compound & space group & case & method & remark & calculated bandgap energy [eV] & experiment \\
\hline
Sr$_2$ZnGa & R3m & - & DFT (r2SCAN) & - & 0.0 & - \\
Cd2Al2SiGeO8F2 & C2, #5 & -2.4% [010] uniaxial strain, lateral dimensions fixed & PBEsol+D3(BJ) & - & 2.8 & - \\
ordered Ga$_{0.5}$In$_{0.5}$P$_{0.5}$As$_{0.5}$ & Pmm2 & at a pressure of 2 GPa & B1WC & - & 1.3 & - \\
MgZn$_6$Te$_7$ & R3m & +0.75% (11$\bar{2}$0) biaxial strain & hybrid DFT (HSE06) & - & 2.2 & - \\
bismuth tetroxide (BiO$_2$) & C2/c & (001) biaxial strain, ε$_∥$ = +3%, ε$_⊥$ = 0 & DFT (r2SCAN) & - & 1.3 & unstrained BiO2 (C2/c): band gap = 2.0 eV (powder) \\
ordered Ga$_{0.5}$In$_{0.5}$P$_{0.75}$As$_{0.25}$ & Cmm2 & Cmm2 atomic arrangement & evGW@r²SCAN & - & 1.6 & - \\
NbTi2SSe5 & P3m1 & +3% biaxial strain in the (0001) plane & hybrid DFT (HSE06) & - & 0.0 & - \\
Rb$_2$In$_2$PbSn & P4mm & - & hybrid DFT (HSE06) & - & 0.0 & - \\
lithium ruthenate (Li$_2$RuO$_3$) & C2/m & - & DFT-PBEsol & - & 0.0 & Li2RuO3 (monoclinic dimerized honeycomb (valence bond crystal), P21/m): band gap = 0.11 eV (single crystal, 300 K, infrared reflectance with Tauc-Lorentz fit) \\
Li$_2$CaGeSe$_4$ & I$\bar{4}$2m & cell parameters taken from Li$_2$PbGeSe$_4$ & evGW@r²SCAN & - & 3.1 & - \\
ScGaBr6 & Fm-3m & - & LAK & - & 1.1 & - \\
Ir$_2$Ga$_5$ & C2/c & - & DFT (r2SCAN) & - & 0.0 & - \\
Ba$_4$Zr$_3$O$_{10}$ & I4/mmm & at a pressure of 8 GPa & DFT-PBEsol & - & 3.2 & - \\
Ti$_3$Mn$_8$Al & P3m1 & - & DFT (r2SCAN) & - & 0.0 & - \\
Ga$_4$Al$_3$P$_6$As & R3m & cell parameters taken from In$_4$Al$_3$P$_6$As & hybrid DFT (HSE06) & - & 1.7 & - \\
RbNbS$_3$ & Amm2 & - & rev-vdW-DF2 & doubtful: the gap is so narrow that the bands may be crossed or inverted & 0.1 & - \\